DFT results

NaLiZnSnSe4 in Pc, monoclinic by r²SCAN → formation energy -0.91 eV per atom
RbAgC2 in P4/mmm, tetragonal by GGA-PBEsol (remark: without LO-TO splitting) → maximum zone-center phonon frequency (no LO-TO splitting) 1978 1/cm; vs experiment: highest zone-centre phonon 1961 cm⁻¹ (powder, Raman)
MgCd2WO6 in R3, rhombohedral, P = 2.5 GPa by OFR2 (remark: doubtful) → calculated band gap Eg 2.58 eV
stannite CZGeS in I-42m, tetragonal by r²SCAN → softest optical mode frequency at q = 0 (negative if unstable) 82.54 1/cm
PtSeTe in C2/m, monoclinic by PET-OMat-S (machine-learned potential) → V/N 24.7 Å³/atom
CaYIrRh3 in R3m, rhombohedral, +1.2% [0001]/[1-100] shear strain by CHGNet 0.3.0 (machine-learned potential) → softest optical mode frequency at q = 0 (negative if unstable) 61.91 1/cm
Na2YScTe4 in P2/m, monoclinic by HSE → calculated density 4.723 g cm⁻³, average nearest-neighbor distance 3.046 Å, lattice parameter along the a axis 7.483 Å, unit-cell edge length b 4.319 Å, c lattice constant 7.912 Å, β (conventional cell) 108.4 degrees
RbCd4P2Bi in R-3m, rhombohedral by HSE → V/N 28.4 Å³/atom
HfAuLi2 in F-43m, cubic, constrained to the HfAuZn2 lattice by r²SCAN → electronic density of states near the Fermi level (within about 0.2 eV) 1.231 states/eV per atom, mean Fermi speed 1.491 10⁵ m/s
Li4CuBr5 in R3m, rhombohedral by r²SCAN → lattice parameter along the a axis 4.098 Å, c lattice constant 50.26 Å, calculated density 3.345 g cm⁻³, average nearest-neighbor distance 2.502 Å
SrZnGeS4 in I-4 by DFT-LDA → V/N 22.3 Å³/atom
orthorhombic mercury oxide, +2.25% [100]/[001] shear strain by HSE12 → calculated min. direct gap 3.457 eV